SCAN run on Nb finished: atomic volume = 18 A^3/atom [measured: volume = 18.56 Å³/atom (diffraction)]
r2SCAN run on tetragonal PbCr2SnO6 (space group P4mm, tetragonal) finished: theoretical electronic band gap = 0.0 eV
WC run on tetragonal RuNi3Si8 (space group P4/mmm, tetragonal) finished: DOS near E_F (about ±0.4 eV) = 0.258 states/eV per atom
rSCAN run on trigonal Ge3Ti5C5Sn3 (space group P3m1, trigonal) finished: DOS near E_F (about ±0.4 eV) = 0.472 states/eV per atom
PBE run on B4 MgO, under biaxial strain of +3% in the (11-20) plane finished: atomic volume = 13 A^3/atom [measured: unstrained MgO (Fm-3m): volume = 9.34 Å³/atom (diffraction)]
PBEsol run on monoclinic HfZrMo2N4 (space group C2, monoclinic) finished: atomic volume = 11 A^3/atom
GW (G0W0 from PBE) run on wurtzite CdSe finished: theoretical lowest direct bandgap = 1.216 eV [measured: band gap = 1.7 eV (300 K)]
PBE+D3(BJ) run on AlB5N3P3 (space group Cm), -0.8% biaxial strain in the (001) plane finished: theoretical lowest direct bandgap = 0.961 eV